Computed values

- BeZn₃Se₂Te₂ (Pmm2): DFT (PBEsol) (remark: without LO-TO splitting) highest phonon wavenumber at q = 0 (without LO–TO splitting) 477 cm^-1
- Al₂B₃P₄As (R3m): SOGGA lowest zone-center optical phonon frequency (negative if imaginary) 65.66 cm^-1
- Hg₆SeTe₅ (Pmm2): r2SCAN meta-GGA (remark: without LO-TO splitting) highest phonon wavenumber at q = 0 (without LO–TO splitting) 156 cm^-1
- NbNiSn (F4̄3m), P = 4.5 GPa: DFT (PBEsol) lowest zone-center optical phonon frequency (negative if imaginary) 205.5 cm^-1
- Ga₅P₄Sb (Cm): HSE06 hybrid DFT E_f -0.4 eV per atom
- 3R-copper indium oxide, +1.2% shear, axes [0001] and [11̄00]: PBE0 (remark: without LO-TO splitting) highest phonon wavenumber at q = 0 (without LO–TO splitting) 678 cm^-1; vs measured: unstrained CuInO2 (3-layer polytype, R-3m): highest zone-centre phonon 678 cm⁻¹ (powder, Raman)
- NiAs-type magnesium telluride, -1.5% biaxial strain parallel to (112̄0): HISS+SOC computed Eg 1.5 eV; vs measured: unstrained MgTe (zincblende, F-43m): band gap 3.4 eV (direct, low temperature)
- Mg₅ZnO₆ (P6̄m2), P = 4 GPa: DFT (PBEsol) lowest zone-center optical phonon frequency (negative if imaginary) 117.3 cm^-1, κl,avg (300 K) 32.44 W m-1 K-1, lattice thermal conductivity perpendicular to the c axis at 300 K 30.79 W m-1 K-1, κL,c(300 K) 35.73 W m-1 K-1, average lattice thermal conductivity of the isotopically pure crystal at 300 K 33.97 W m-1 K-1
- AlGa3Se8 (P1): PET-OMat-S+D3(BJ) (machine-learned potential) volume per atom 25 A^3/atom
- MoMn₂Al (Fm3̄m), -1.5% biaxial strain parallel to (001): PBEsol+SOC mean density of states in a window of roughly ±0.2 eV centred on EF 0.845 states/eV per atom, largest local magnetic moment (spin contribution) 0.758 μB, magnitude of the largest atomic orbital magnetic moment 0.021 μB
- AlPO₃Se (P1): HSE06 hybrid DFT computed Eg 5.0 eV
- Ti₅Ir (Cmmm): HSE06 hybrid DFT E_f -0.4 eV per atom